How well do first-principles methods describe BaTe2 (I4/mcm)?

Lattice constant a: calculated: r²SCAN 7.25 Å; GGA-PBEsol 7.066 Å | lab: 7.181 Å (single crystal, single-crystal X-ray diffraction)
Lattice constant c: calculated: GGA-PBEsol 8.945 Å; r²SCAN 9.021 Å | lab: 8.898 Å (single crystal, single-crystal X-ray diffraction)